DFT results

| formula | space group | case | expt. | functional | remark | result |
|---|---|---|---|---|---|---|
| BaTiTe2H2 | #25 | - | - | GGA-PBE | without LO-TO splitting | maximum zone-center phonon frequency (no LO-TO splitting) 1290 cm⁻¹ |
| HfZrSe4 | - | 2D sheet | - | PBE0@PBE | - | calculated min. direct gap 1.851 eV |
| CrMnV2O7 | #5 | - | - | r2SCAN meta-GGA | - | net spin moment 0.8 μ_B/atom |
| CeRhIn5 | P4/mmm | - | - | GGA-PBE | - | mean atomic volume 24 Å³/atom |
| AgAl | R-3m | -3% uniaxial strain along [1-100], other dimensions held | - | GGA-PBEsol | - | density of states N(E) averaged over approximately E_F ± 0.2 eV 0.323 states/eV per atom; strain energy E_s 6.030 meV atom⁻¹; σ_uniaxial (tensile > 0) -4.458 GPa |
| Zn2PbSn | Pm | - | - | GGA-PBE | - | mean atomic volume 23 Å³/atom |
| SnSi2Ge3 | #156 | +1% uniaxial strain along [0001] | - | GFN1-xTB (tight binding) | - | mean atomic volume 25 Å³/atom |
| InScAl2N4 | #156 | - | - | HSE06 hybrid DFT | - | calculated min. direct gap 2.684 eV |
| Al4P2AsSb | #25 | - | - | GGA-PBEsol | - | calculated band-gap energy 0.5 eV |
| MnP-type NiSi | #62 | - | a = 5.182, b = 3.334, c = 5.619 Å (powder X-ray diffraction, on the paper's own axes), density 5.92 g/cm³ (orthorhombic, theoretical density) | GGA-PBEsol | - | lattice parameter a 5.118 Å; lattice parameter b 3.352 Å; cell parameter along the c axis 5.508 Å; theoretical density 6.099 g/cm3; average nearest-neighbor distance 2.265 Å |
| TaW2Nb2 | #139 | on the lattice of TaW2Mo2 | - | DFT-LDA | - | density of states N(E) averaged over approximately E_F ± 0.2 eV 0.647 states/eV per atom |
| wurtzite ZnO | P63mc | +0.75% biaxial strain in the (0001) plane | unstrained ZnO (P63mc): volume 11.90 Å³/atom (293 K, diffraction) | GGA-PBEsol | - | mean atomic volume 12 Å³/atom |
| SnSi7 | #215 | - | - | r2SCAN meta-GGA | - | lattice parameter a 5.578 Å; theoretical density 3.017 g/cm3; average nearest-neighbor distance 2.399 Å; shortest center-to-vertex distance in the Si coordination polyhedron 2.380 Å; largest Si–ligand distance in the first coordination shell 2.528 Å |
| MnGa2O4 | Fd-3m | +3% uniaxial strain along [110], other dimensions held | - | GGA-PBEsol | doubtful | orientationally averaged effective hole mass (harmonic average) 3.591 mₑ |
| LaAlInN3 | #156 | on the lattice of YAlInN3 | - | GW (G0W0@PBE) | - | calculated band-gap energy 0.7 eV |
| PbCaZr2O6 | P4/mmm | - | - | r2SCAN meta-GGA | doubtful | orientationally averaged effective hole mass (harmonic average) 1.802 mₑ |
| AgNCO | #160 | on the lattice of NaNCO | - | GGA-PBEsol | - | average nearest-neighbor distance 1.483 Å; average Ag-site bond length (6 nearest neighbors) 2.473 Å |
| TiN | #194 | - | TiN (Fm-3m): formation enthalpy -80 kcal/mol, or -1.73 eV/atom (298 K) | PET-OMat-S (machine-learned potential) | - | enthalpy of formation -1.5 eV per atom |
| PbTe | #63 | - | PbTe (rock salt, Fm-3m): band gap 0.19 eV (4 K, earlier experiment) | HSE06@PBE | - | calculated band-gap energy 1.0 eV |
| InAlN2 | #156 | +2% biaxial strain in the (0001) plane | - | DFT-LDA | - | strain energy E_s 9.963 meV atom⁻¹; ⟨σ_∥⟩ (tension positive) 6.093 GPa |
| EuScAl8 | #12 | -1.5% uniaxial strain along [010] | - | DFT-LDA | - | largest Eu–ligand distance in the first coordination shell 3.624 Å; average lateral strain 0.602 % |
| Ir2ZnB2 | #139 | - | volume 11.08 Å³/atom (diffraction) | WC | - | mean atomic volume 11 Å³/atom |
| HfTi3O8 | P2/m | -0.5% biaxial strain in the (100) plane | - | DFT-LDA | - | lattice parameter a 4.632 Å; lattice parameter b 2.984 Å; cell parameter along the c axis 9.166 Å; theoretical density 5.899 g/cm3; average nearest-neighbor distance 1.952 Å; shortest center-to-vertex distance in the O coordination polyhedron 1.943 Å |
| CdMnSe2 | #6 | - | - | PBE0 | - | calculated band-gap energy 2.8 eV |
| TaWN2 | #156 | +2% biaxial strain in the (11-20) plane | - | PET-OMat-S (machine-learned potential) | - | mean atomic volume 13 Å³/atom |
| Ge4Si3 | R3m | -3.6% biaxial strain in the (0001) plane | - | PET-MAD-S 1.6 (machine-learned potential) | - | strain energy E_s 32.96 meV atom⁻¹; ⟨σ_∥⟩ (tension positive) -7.233 GPa |
| LuInScAlO6 | #146 | - | - | GGA-PBEsol | doubtful | orientationally averaged effective hole mass (harmonic average) 1.972 mₑ |
| Y6ScAlN8 | #12 | - | - | GGA-PBE | doubtful: it includes the strain energy of another functional's geometry | enthalpy of formation -1.6 eV per atom |
| GaS | - | 2D sheet, +3% biaxial strain in its plane | - | DFT-LDA | doubtful | orientationally averaged effective hole mass (harmonic average) 2.061 mₑ |
| In2SbAs | P-4m2 | - | - | GGA-PBE | - | mean atomic volume 33 Å³/atom |
| Mg6LaPd | #38 | at 1.5 GPa | - | GGA-PBE | - | lattice parameter a 4.774 Å; lattice parameter b 6.119 Å; cell parameter along the c axis 12.62 Å; theoretical density 3.524 g/cm3; average nearest-neighbor distance 2.936 Å; average Pd-site bond length (10 nearest neighbors) 3.002 Å |
| MnCoB2 | #31 | - | - | GGA-PBEsol | - | theoretical density 7.156 g/cm3; average nearest-neighbor distance 1.962 Å; lattice parameter a 3.016 Å; lattice parameter b 5.237 Å; cell parameter along the c axis 3.982 Å; average Mn-site bond length (7 nearest neighbors) 2.153 Å |